| compound | space group | theory | double refraction | refraction index | experiment |
|---|---|---|---|---|---|
| AgBSe2 | I-42d | r2SCANh, of the electrons alone, at long wavelengths | 0.123 | 2.748 | - |
| α-samarium metaborate | - | HSE06, of the electrons alone, at long wavelengths | 0.084 | 1.741 | - |
| Cu$_3$TiO$_4$ | P2/m | HSE06, on the structure from r2SCAN+U, of the electrons alone, at long wavelengths | 0.282 | 2.421 | - |
| GaGeTe | R-3m | r2SCAN, of the electrons alone, at long wavelengths | 0.484 | 3.207 | - |
| SrAu$_2$SiSe$_4$ | C222$_1$ | r2SCAN, of the electrons alone, at long wavelengths | 0.446 | 2.749 | - |
| orthorhombic Lu$_2$Mo$_3$O$_{12}$ | - | HSE06, of the electrons alone, at long wavelengths | 0.019 | 1.647 | - |
| AcBiO$_3$ | P2$_1$/c | r2SCANh, of the electrons alone, at long wavelengths | 0.155 | 2.233 | - |
| Gd3AlO6 | Cmc21 | HSE06, on the structure from r2SCAN+U, of the electrons alone, at long wavelengths | 0.018 | 1.918 | - |
| hexagonal ErGaO$_3$ | - | r2SCANh, of the electrons alone, at long wavelengths | 0.005 | 1.930 | - |
| MgScAlO4 | Imma | HSE06, of the electrons alone, at long wavelengths | 0.067 | 1.795 | MgScAlO4 (R-3m): refractive index = 1.8148 (at 1690 nm, in the basal plane, Mueller-matrix ellipsometry) |
| hübnerite (manganese tungstate) | - | HSE06, on the structure from r2SCAN+U+rVV10, of the electrons alone, at long wavelengths | 0.147 | 2.193 | size of the birefringence = 0.13 (hübnerite, single crystal, at 589 nm), refractive index = 2.22 (huebnerite, at 589 nm) |
| Mg$_3$MnSe$_4$ | P-43m | HSE06, on the structure from r2SCAN+rVV10, of the electrons alone, at long wavelengths | 0.000 | 2.119 | - |
| GaSI | Pca21 | r2SCAN, of the electrons alone, at long wavelengths | 0.088 | 2.165 | - |
| Cu$_3$TaTe$_3$S | R3m | r2SCAN, of the electrons alone, at long wavelengths | 0.137 | 2.859 | - |
| Fe$_2$O$_2$(TeO$_3$) | P2$_1$/c | HSE06, on the structure from r2SCAN+U, of the electrons alone, at long wavelengths | 0.097 | 2.242 | - |
| AgMg2AlTe4 | I-42m | HSEsol, of the electrons alone, at long wavelengths | 0.042 | 2.449 | - |
| Cr$_5$O$_{12}$ | Pbcn | HSE06, on the structure from r2SCAN+U, of the electrons alone, at long wavelengths | 0.027 | 2.169 | - |
| ordered Mg$_{0.5}$Cd$_{0.5}$Te | P-4m2 | r2SCAN, of the electrons alone, at long wavelengths | 0.013 | 2.459 | - |
| Na$_5$Mg$_3$Sb$_2$O$_{10}$ | P1 | r2SCAN+U, of the electrons alone, at long wavelengths | 0.132 | 1.851 | - |
| Sr$_2$NH | R-3m | r2SCANh, of the electrons alone, at long wavelengths | 0.061 | 2.176 | - |
| Ga$_2$SiTe | I-42d | HSE06+D3, of the electrons alone, at long wavelengths | 0.030 | 3.359 | - |